With PBEsol, we obtain for ordered AlSb$_{0.6}$As$_{0.4}$ (C2) a hole effective mass (harmonic mean over directions) of 0.232 m_e, a Voigt–Reuss–Hill shear modulus of 32.33 GPa, a polycrystalline Young's modulus (Hill) of 82.28 GPa, a polycrystalline Poisson's ratio ν (Hill average) of 0.272 and a Vickers hardness H$_V$ from an empirical formula of 4.882 GPa.
Calculations on strontium peroxide (I4/mmm) (at 3 GPa) with PBEsol yield an average volume per atom of 13 Å3/atom. As measured, SrO2 (I4/mmm) at ambient pressure has a volume of 13.76 Å³/atom (diffraction).
With PBEsol+D3, we obtain for CsNa$_2$As (R-3m) a formation energy of -0.5 eV/atom.
With WC, we obtain for InGaWO$_6$ (P-31c) a computed direct gap E$_g$,dir of 2.766 eV.
With r2SCAN, we obtain for Sc2FeGe4Sn2 (I4/mmm) a mean density of states in a window of roughly ±0.2 eV centred on E$_F$ of 0.309 states/eV per atom.
Calculations on TaIr$_2$In (P4/mmm) with PET-OMat-S (machine-learned potential) yield a Voigt–Reuss–Hill shear modulus of 42.04 GPa, a polycrystalline Young's modulus (Hill) of 117.7 GPa, a C$_{11}$ of 262.8 GPa, a C$_{12}$ of 253.6 GPa, a C$_{13}$ of 122.1 GPa and a C$_{33}$ of 268.3 GPa.
Calculations on CuAl$_3$As$_2$S$_2$ (P-4m2) with PET-OMat-S (machine-learned potential) yield an average volume per atom of 21 Å3/atom.
Calculations on C$_2$H$_6$Cl$_2$STe (P2$_1$) with HSEsol yield a computed direct gap E$_g$,dir of 3.344 eV.
With PBEsol, we obtain for TiMoGe (Pnma) a mean density of states in a window of roughly ±0.4 eV centred on E$_F$ of 0.548 states/eV per atom.
With WC, we obtain for Sr$_2$CuSb (Fm-3m) (on the lattice of Sr2AuSb) a bulk modulus K of 36 GPa.
With PBEsol, we obtain for Fe3Pt4Al (Pmmm) an average volume per atom of 14 Å3/atom.
Calculations on BiNO2F6 (Cmmm) with r2SCAN+D3(BJ) yield a formation energy of -1.4 eV/atom.
Calculations on ordered Ag$_4$Al$_{1.5}$Ga$_{1.5}$ (Pm) (Pm order with 58% unlike pairs) with HSE06 yield a mean density of states in a window of roughly ±0.4 eV centred on E$_F$ of 0.243 states/eV per atom.
With PBEsol, we obtain for Ni$_4$Si (P4/nmm) (on the lattice of Pt4Si) a total magnetic moment per atom of 0.2 μB per atom.
With PBEsol, we obtain for FeCuSi (P6$_3$/mmc) (remark: not the ground state) a formation energy of -0.2 eV/atom.
With WC, we obtain for CdHg$_3$PbSe$_5$ (Imm2) a computed band gap of 0.2 eV.
With r2SCAN, we obtain for CoPtNi3Al5 (I4mm) (-1.5% biaxial strain in the (001) plane) an average volume per atom of 12 Å3/atom.
With HSE06, we obtain for CaSb$_4$ (P2$_1$/c) (remark: doubtful) a hole effective mass (harmonic mean over directions) of 0.486 m_e.
With r2SCAN, we obtain for MoGa$_6$ (Fm-3m) (remark: doubtful: the cell is unstable against strain in DFT) a C$_{11}$ of 141.4 GPa, a C$_{12}$ of 77.35 GPa and a C$_{44}$ of -22.79 GPa.
With rVV10, we obtain for C$_{10}$H$_4$N$_2$S$_2$ (P-1) (at 2 GPa) (remark: without LO-TO splitting) a maximum zone-center phonon frequency (no LO-TO splitting) of 3153 cm^-1.
Calculations on FeSn$_8$ (P-62m) with PET-OMat-S (machine-learned potential) yield a frequency of the lowest Γ-point optical mode (negative values denote imaginary frequencies) of 33.92 cm^-1.
Calculations on CsTlIn$_2$Cl$_4$ (P2/m) with PET-OMat-S (machine-learned potential) yield a Voigt–Reuss–Hill shear modulus of 6.17 GPa, a polycrystalline Young's modulus (Hill) of 16.51 GPa, a polycrystalline Poisson's ratio ν (Hill average) of 0.338, a longitudinal sound velocity v$_l$ (polycrystalline) of 2.506 km/s, a shear sound speed (polycrystalline) of 1.238 km/s and an elastic Debye temperature θ$_D$ of 124.7 K.
With LDA, we obtain for Ti2WMoS8 (Pmm2) a computed band gap of 0.0 eV.
Calculations on ZrFeCo (Imma) with PBEsol (remark: doubtful: it relaxed to a cell whose proportions differ from the given one's by over 8%) yield a mean density of states in a window of roughly ±0.2 eV centred on E$_F$ of 1.202 states/eV per atom, a near-E$_F$ spin polarization of -28.18 % and a largest local magnetic moment (spin contribution) of 1.608 Bohr magnetons.